Calculated properties

Task: estimate the PBE result for zinc on the gold site in AuCrO2 (gold chromium oxide) (R-3m) (x_Zn = 25%).
Answer: lattice parameter along the a axis 3.002 angstrom, lattice constant c 18.64 angstrom, average of the 2 shortest interatomic distances from the doping site 2.108 angstrom and ΔV/V (per-atom volumes) -1.539 %

Task: estimate the rev-vdW-DF2 result for SnPbO2 (P4/nmm).
Answer: lattice parameter along the a axis 3.928 angstrom, lattice constant c 10.01 angstrom, density 7.694 g cm⁻³, average nearest-neighbor distance ⟨d_NN⟩ 2.279 angstrom and avg. interlayer spacing 5.006 angstrom

Q: What does PBEsol give for WTi3C4 (tungsten titanium carbide) (R-3m)?
A: The lattice parameter along the a axis is 3.039 angstrom and the lattice constant c is 29.90 angstrom.

Task: estimate the PBE result for Te substituting for Sb in In2PSb (P3m1) (1 in 9).
Answer: lattice parameter along the a axis 4.459 angstrom, lattice constant c 7.308 angstrom, average of the 4 shortest interatomic distances from the doping site 2.926 angstrom and ΔV/V (per-atom volumes) 0.827 %

Q: What does PBEsol give for Zr2N (P42/mnm)?
A: The lattice parameter along the a axis is 5.371 angstrom, the lattice constant c is 3.275 angstrom, the density is 6.905 g cm⁻³, the average nearest-neighbor distance ⟨d_NN⟩ is 2.250 angstrom and the minimum nearest-neighbour distance is 2.250 angstrom.

Q: What does r²SCAN give for silver on the palladium site in PdNiSi2 (palladium nickel silicide) (Pmn2_1) (site fraction 1/8)?
A: The lattice parameter along the a axis is 3.419 angstrom, the b is 5.386 angstrom, the lattice constant c is 5.874 angstrom, the average of the 10 shortest interatomic distances from the doping site is 2.628 angstrom and the ΔV/V (per-atom volumes) is 0.787 %.

Q: What does PBE give for SnSi3 (tin silicide) (P3m1)?
A: The lattice parameter along the a axis is 4.054 angstrom, the lattice constant c is 6.732 angstrom, the density is 3.518 g cm⁻³, the average nearest-neighbor distance ⟨d_NN⟩ is 2.438 angstrom and the mean bond length at the Sn site for 4-fold coordination is 2.566 angstrom.

Q: What does PBEsol give for Ta6AuAg intermetallic (Pm-3)?
A: The lattice parameter along the a axis is 5.179 angstrom.

Task: estimate the r²SCAN result for CdMnSe2 (cadmium manganese selenide) (Cm).
Answer: lattice parameter along the a axis 7.314 angstrom, b 4.256 angstrom and lattice constant c 7.342 angstrom

Q: What does PBE give for HfSiC2 (R3m)?
A: The lattice parameter along the a axis is 3.318 angstrom, the lattice constant c is 16.82 angstrom, the density is 7.160 g cm⁻³, the average nearest-neighbor distance ⟨d_NN⟩ is 1.978 angstrom and the minimum nearest-neighbour distance is 1.897 angstrom.

Q: What does PBEsol give for In7GaN8 (indium gallium nitride) (P3m1)?
A: The lattice parameter along the a axis is 3.496 angstrom and the lattice constant c is 22.70 angstrom.

Q: What does PBEsol give for cadmium on the aluminum site (site 5 of 5) in RuCu4Al10 intermetallic (R-3m) (x_Cd = 10%)?
A: The lattice parameter along the a axis is 4.079 angstrom, the lattice constant c is 50.89 angstrom, the average of the 4 shortest interatomic distances from the doping site is 2.591 angstrom and the ΔV/V (per-atom volumes) is 2.497 %.

Task: estimate the PBEsol result for oxygen on the nitrogen site in GaN (gallium nitride) (6.25% O doping, +2% biaxial strain in the (0001) plane).
Answer: lattice parameter along the a axis 3.245 angstrom, lattice constant c 5.174 angstrom, average of the 4 shortest interatomic distances from the doping site 2.044 angstrom and ΔV/V (per-atom volumes) 0.732 %

Q: What does r²SCAN give for a sheet of GeIn2Te4?
A: The lattice parameter along the a axis is 4.253 angstrom and the distance between the outermost atomic planes is 10.36 angstrom.

Q: What does PBE give for Ir3Ge7-type molybdenum antimonide?
A: The lattice parameter along the a axis is 9.659 angstrom.
In experiments on it, a = 9.569 Å (cubic Ir3Ge7-type, 300 K, powder X-ray diffraction).

Q: What does PBE give for NbRuB (P-62m)?
A: The lattice parameter along the a axis is 6.302 angstrom and the lattice constant c is 3.229 angstrom.

Q: What does PBE give for Al2S3 (aluminium sulfide) (Cc)?
A: The lattice parameter along the a axis is 11.43 angstrom, the b is 6.540 angstrom and the lattice constant c is 7.067 angstrom.

Task: estimate the r²SCAN result for Au substituting for Pt in Rb2PtCl4 (P4/mmm) (1 in 4).
Answer: lattice parameter along the a axis 7.244 angstrom, lattice constant c 4.353 angstrom, average of the 4 shortest interatomic distances from the doping site 2.441 angstrom and ΔV/V (per-atom volumes) 0.761 %

Q: What does r²SCAN give for phosphorus on the silicon site (next to 3 C) in Si3C (R-3m) (x_P = 4.17%)?
A: The lattice parameter along the a axis is 3.442 angstrom, the lattice constant c is 34.74 angstrom, the average of the 3 shortest interatomic distances from the doping site is 2.132 angstrom and the ΔV/V (per-atom volumes) is 0.267 %.

Q: What does PBE give for antimony on the silicon site (site 7 of 13) in GeSi13 (R3m) (x_Sb = 7.69%)?
A: The lattice parameter along the a axis is 3.901 angstrom, the lattice constant c is 68.82 angstrom, the average of the 4 shortest interatomic distances from the doping site is 2.639 angstrom and the ΔV/V (per-atom volumes) is 4.603 %.

Task: estimate the PBE+D3(BJ) result for VScAs2Br2 (Pm).
Answer: lattice parameter along the a axis 6.099 angstrom, b 3.552 angstrom, lattice constant c 6.312 angstrom, density 4.926 g cm⁻³, average nearest-neighbor distance ⟨d_NN⟩ 2.507 angstrom and cell angle beta (conventional cell) 90.58 degrees

Q: What does PBEsol give for cobalt on the iron site (next to 1 Fe and 7 Mn) in Mn3Fe4 intermetallic (R-3m) (x_Co = 6.25%)?
A: The lattice parameter along the a axis is 3.930 angstrom, the lattice constant c is 16.79 angstrom, the average of the 8 shortest interatomic distances from the doping site is 2.414 angstrom and the ΔV/V (per-atom volumes) is 0.111 %.

Task: estimate the PBE result for zinc on the gallium site (site 2 of 2) in GaAlP2 (gallium aluminum phosphide) (Cm) (x_Zn = 12.5%).
Answer: lattice parameter along the a axis 14.46 angstrom, b 3.878 angstrom, lattice constant c 6.710 angstrom, average of the 4 shortest interatomic distances from the doping site 2.377 angstrom and ΔV/V (per-atom volumes) -0.168 %

Q: What does PBE give for K2NiO2 (potassium nickel oxide) (I4/mmm)?
A: The lattice parameter along the a axis is 4.017 angstrom, the lattice constant c is 12.80 angstrom, the density is 2.714 g cm⁻³, the average nearest-neighbor distance ⟨d_NN⟩ is 2.119 angstrom and the mean bond length at the K site for 5-fold coordination is 2.831 angstrom.
As measured, it has a = 3.953, c = 12.838 Å (diffraction).